Calculated properties

AlNiCu (Imma) by PBEsol (remark: without LO-TO splitting) → highest phonon wavenumber at q = 0 (without LO–TO splitting) 422 cm⁻¹
pilsenite (Bi4Te3) (R-3m), under 1.5 GPa pressure by LDA (remark: without LO-TO splitting) → highest phonon wavenumber at q = 0 (without LO–TO splitting) 139 cm⁻¹; vs experiment: Bi4Te3 (R-3m): highest zone-centre phonon 132.2 cm⁻¹ (film, 50 nm, Raman)
Sb2S2Te (R3m) by r2SCAN+rVV10 (remark: without LO-TO splitting) → highest phonon wavenumber at q = 0 (without LO–TO splitting) 251 cm⁻¹
MgCd4S2Se3 (R3m) by r2SCAN (remark: without LO-TO splitting) → highest phonon wavenumber at q = 0 (without LO–TO splitting) 322 cm⁻¹
SrSnF6 (R-3m) by HSE06 (remark: without LO-TO splitting) → highest phonon wavenumber at q = 0 (without LO–TO splitting) 602 cm⁻¹
Sc3SbTe2 (Immm) by r2SCAN (remark: without LO-TO splitting) → highest phonon wavenumber at q = 0 (without LO–TO splitting) 221 cm⁻¹
LaLuSe3 (Pnma) by PBEsol (remark: without LO-TO splitting) → highest phonon wavenumber at q = 0 (without LO–TO splitting) 206 cm⁻¹
InGaAl2Sb2As2 (Cm), +2.4% [010] uniaxial strain by PBEsol (remark: without LO-TO splitting) → highest phonon wavenumber at q = 0 (without LO–TO splitting) 331 cm⁻¹
Co2WSi3 (P-4m2) by HSE06 (remark: without LO-TO splitting) → highest phonon wavenumber at q = 0 (without LO–TO splitting) 424 cm⁻¹
SrAgZnAl2 (Imm2) by PET-MAD-S 1.6 (machine-learned potential) (remark: without LO-TO splitting) → highest phonon wavenumber at q = 0 (without LO–TO splitting) 301 cm⁻¹
rhombohedral perovskite potassium niobate, +1.5% shear deformation between [11-20] and [1-100] by PBEsol (remark: without LO-TO splitting) → highest phonon wavenumber at q = 0 (without LO–TO splitting) 569 cm⁻¹; vs experiment: unstrained KNbO3 (R3m): highest zone-centre phonon 600 cm⁻¹ (A1(TO) frequency)
NiSn2 (Fm-3m) by SevenNet-0 (machine-learned potential) (remark: without LO-TO splitting) → highest phonon wavenumber at q = 0 (without LO–TO splitting) 117 cm⁻¹